## NiAs-type nickel monosulfide
PBEsol results
cell volume per atom: 13 Å³ per atom
expt.: volume 13.71 Å³/atom (300 K, diffraction)

## Ba2Y2AgAuSe2Te4 (space group Amm2)
PET-OMAD-S (machine-learned potential) results
cell volume per atom: 29 Å³ per atom

## Sb2SSeTe (space group P21/m), +3% biaxial strain in the (010) plane
MACE-MPA-0+D3(BJ) (machine-learned potential) results
cell volume per atom: 29 Å³ per atom

## Ag2AlGaO4 (space group P-3m1), (1,1) superlattice
PBEsol results
cell volume per atom: 11 Å³ per atom

## Be3ZnSeTe3 (space group Pm), +1% isotropic strain within the (100) plane
GFN1-xTB (tight binding) results
cell volume per atom: 22 Å³ per atom

## HfGeSi2O8 (space group Immm)
PBEsol results
cell volume per atom: 9 Å³ per atom

## ordered Sc0.75Al0.25N (space group R-3m), +2% isotropic strain within the (0001) plane
PBEsol results
cell volume per atom: 11 Å³ per atom

## AgCuSn2 (space group P4/mmm)
LDA results
cell volume per atom: 19 Å³ per atom